How well do first-principles methods describe KLiZnP2O7 (Pmc21)?

Volume. In the lab it is 13.45 Å³/atom (diffraction). Calculations give 13.4 Å³/atom with r2SCAN.